crystal; space group; system; method; remark; result; experiment
RuCoNi2Si8; R-3m; at 3 GPa; vdW-DF3-opt2; -; density of states within about 0.4 eV of the Fermi level 0.264 states/eV per atom; -
tetragonal SrMoSe₄; I4₁/amd; -; LAK; -; hole mass (harmonic mean over directions) 1.619 m_e; -
Gd2S3-type yttrium sesquioxide; -; ε_[010] = -3%, uniaxial; r²SCAN; -; volume 12.6 Å³ per atom; unstrained Y2O3 (Ia-3): volume = 14.89 Å³/atom (diffraction)
monoclinic trizinc diantimonide (Zn₃Sb₂); C2/m; biaxial ε∥ = -2.4%, (010) plane; r2SCAN-L; -; density of states within about 0.2 eV of the Fermi level 0.040 states/eV per atom; -
orthorhombic AgGa₆Sn; Amm2; -; BEEF-vdW; doubtful: it includes the strain energy of another functional's geometry; formation energy 0.07 eV per atom; -
orthorhombic Y₆Ir₃CoNi₂Zn₃; Imm2; ε_[001] = -0.75%, uniaxial; r²SCAN; -; longest distance from Y to its first shell of neighbours 3.568 Å; -
monoclinic In₂SnBr₂I₄; C2/m; -; HSE; -; "computed smallest direct gap 1.383 eV; hole mass (harmonic mean over directions) 1.326 m_e"; -
monoclinic TaNb₂Ni₂Al₇; Cm; at p = 16 GPa; HSE; -; computed band gap 0.00 eV; -
cubic NbRh₂; Fd3̄m; -; GGA-PBEsol; -; volume 15.2 Å³ per atom; -
tetragonal SrMnZnAs; P4/nmm; -; HISS; -; computed band gap 0.00 eV; -
ZrGa2-type TiAl₂; -; at p = 3 GPa; HSE; -; volume 15.3 Å³ per atom; TiAl2 (Cmmm) at ambient pressure: volume = 16.09 Å³/atom (diffraction)
rhombohedral Ca₂BiI; R3̄m; at the lattice parameters of Sr₂BiI; HSE; -; "computed smallest direct gap 1.675 eV; hole mass (harmonic mean over directions) 0.406 m_e"; -